Calculated properties

Experimentally, RuSi (P213) has a band gap of 0.26 eV (electrical transport).
Task: estimate the DFT-LDA result for FeSi-type ruthenium monosilicide (P2<sub>1</sub>3, #198).
Answer: calculated band gap 0.2 eV

In experiments on Li3Bi (Fm-3m), the band gap is 0.7 eV (thermal gap).
Q: What does GW (G₀W₀@PBE) give for Li3Bi (P63/mmc)?
A: The calculated band gap is 0.8 eV.